[SevenNet-l3i5+D3(BJ) (machine-learned potential)] F1 La1 O3 Se1 [#2]: V/N = 19.2 Å³/atom
[SG4] Cu1 Ge1 In1 O6 Si1 [#146]: computed band-gap energy = 0.00 eV
[HSE12s] yuanjiangite (AuSn) (remark: without LO-TO splitting): highest optical phonon frequency at Γ = 157 cm-1
[PBEsol] Zr2TiMoN4 [I4/mmm]: computed band-gap energy = 0.00 eV
[LDA] Al1 As2 Ga4 N3 [#1] (remark: doubtful): direction-averaged hole mass m_h (harmonic mean) = 0.264 m_0
[PBEsol] D019 WCo3 [#194], -2% biaxial strain in the (0001) plane: minimum optical phonon frequency ω_min at the Γ point (imaginary modes negative) = 114.1 cm-1
[r2SCAN+D3(BJ)] I1 Na1 O6 Ra2 [#225]: effective mass of electrons = 0.46 m_0
[rVV10] Pd1 S3 Si1 [#12], -1.5% uniaxial strain along [010]: minimum optical phonon frequency ω_min at the Γ point (imaginary modes negative) = 53.43 cm-1
[PET-OMat-S (machine-learned potential)] Au2Ga2SSe3 [C2]: enthalpy of formation = -0.36 eV/atom
[PBEsol] Cd2 Cs2 Sn1 Te4 [#12], -1% uniaxial strain along [100] (remark: without LO-TO splitting): highest optical phonon frequency at Γ = 160 cm-1
[LDA] Hf1 Ni2 Si2 [#139]: V/N = 12.9 Å³/atom
[r2SCAN-L] Hf3 O8 W1 [#187]: computed band-gap energy = 0.00 eV
[r2SCAN+rVV10] Ca2 Cd3 O6 Sr1 [#12]: V/N = 13.7 Å³/atom
[MS0] SrZn2GaSi [I4mm], +0.8% uniaxial strain along [100]: V/N = 19.5 Å³/atom
[HSE06+D3] As2 F2 O6 Zr1 [#164] (remark: without LO-TO splitting): highest optical phonon frequency at Γ = 1047 cm-1
[LDA] rock-salt InP [Fm-3m] (remark: without LO-TO splitting): highest optical phonon frequency at Γ = 180 cm-1 [measured: InP (zinc blende (B3), F-43m): highest zone-centre phonon 306.9 cm⁻¹ (confocal micro-Raman)]
[LDA] Cd1 La1 Zn1 [#194] (remark: doubtful: the cell and its end members may not have kept one structure): energy relative to the composition-weighted average of LaCd2 and LaZn2 in their P6/mmm forms = 31.59 meV/atom
[HSE06] In2Au4PBi [I4/mmm] (remark: doubtful: it relaxed to a cell whose proportions differ from the given one's by over 8%): N(E) within ~0.2 eV of E_F = 0.301 states/eV per atom
[PBEsol] Cl5 Cr1 Li2 O1 [#8]: compression modulus = 18 GPa
[HSE06+BSE] Cl4 K1 Mg1 Rb1 [#107]: lowest direct exciton binding energy = 1.186 eV, excitation energy of the lowest-lying bright excitonic state = 5.297 eV, refractive index at 589 nm including excitonic effects = 1.753
[PBEsol] As4 Cd1 Mg1 Si2 [#82] (remark: doubtful): average high-frequency dielectric constant = 11.81, n_avg (long-wavelength limit, mean over directions) = 3.436
[r2SCAN] B2 Lu1 Rh3 [#191]: V/N = 12.9 Å³/atom
[SCAN+rVV10] Au2 Be1 Br4 [#121]: V/N = 26.8 Å³/atom
[r2SCAN] Al1 Ga2 Mn3 [#65]: magnetic moment per atom = 1.40 μB/atom